First-principles data

At the r²SCAN level, vanadium on the W site in scheelite O4SrW (substituted fraction x = 1/4) shows an a-axis lattice constant of 5.412 Å, a c-axis lattice parameter of 12.02 Å, a doped-site bond distance d_avg, averaged over the 4 nearest neighbours of 1.723 Å and a lattice volume change on a per-atom basis of -0.561 %.

According to PET-MAD-S 1.6 (machine-learned potential), Mg4SSeTe2 in Pm, no. 6 has a shear modulus (VRH average) of 14.78 GPa, a Hill-averaged Young's modulus of 39.76 GPa, a frequency of the highest optical mode at Γ in the computed cell of 322.9 cm-1, an enthalpy of mixing ΔH_mix from the Pmn21 end members Mg2SeTe and Mg2STe of 1.305 meV per atom, a Poisson's ratio from the Hill-averaged bulk and shear moduli of 0.345 and a polycrystalline longitudinal sound velocity of 4.325 km s⁻¹.

In experiments on Cs2F6Ti (P-3m1), a = 6.213, c = 5.004 Å (295 K, diffraction). At the GGA-PBEsol level, Cs2F6Ti in P-3m1, no. 164 (remark: doubtful) shows an a-axis lattice constant of 6.150 Å and a c-axis lattice parameter of 4.997 Å.

At the rVV10 level, a neutral Ge vacancy in GeSb2Se4 in R3m, no. 160 (28-atom supercell, referenced to the pure elements) shows an E_form of 1.61 eV.

At the PBE+D3(BJ) level, P on the Se site (site 3 of 7) in ordered MoS0.25Se1.75 in P3m1, no. 156 (substituted fraction x = 1/21) shows a substitutional energy of 1.16 eV.

At the rev-vdW-DF2 level, S2Se2SnTa in Pm, no. 6 shows a density of states within about 0.4 eV of the Fermi energy of 0.324 states/eV per atom.

In experiments on GaP (P63mc), the band gap is 2.19 eV (nanostructure, film, 10 K, photoluminescence excitation). According to revPBE, the wurtzite GaP(11-20) surface in P6_3mc, no. 186 (d_slab = 9.7 Å) has a computed bandgap of 1.65 eV.

At the GGA-PBEsol level, ordered Mg0.5Hg0.5S in P-4m2, no. 115 shows a harmonic mean of the directional hole effective masses of 0.342 m0.

At the GGA-PBE level, a free-standing 2D crystal of Al2NbTaTe8 shows a density of states within about 0.4 eV of the Fermi energy of 0.386 states/eV per atom.

Experimentally, InSe (P-6m2) has an optical gap of 1.9 eV (film, 2 layers, 300 K, photoluminescence). At the HSE06@PBE level, a free-standing 2D crystal of ε-InSe (2-layer) shows a computed bandgap of 1.61 eV.

At the GGA-PBEsol level, Cu on the Mn site (8-fold site) in CoFe2Mn2 in I4mm, no. 107 (substituted fraction x = 1/10) shows a substitutional energy of 0.35 eV.

According to GGA-PBEsol, Al2GaInO6 in R3, no. 146 has a static dielectric constant of 12.9.